According to r2SCAN, kamiokite (Fe2Mo3O8) has a cohesive energy per atom of 5.64 eV per atom.
At the AM05 level, vulcanite CuTe [#59] shows a ΔE_f of -0.06 eV per atom. In experiments on it, the formation enthalpy is -23.5 kJ/mol, or -0.122 eV per atom (give or take 0.016, at 298 K, from the electromotive force of cells).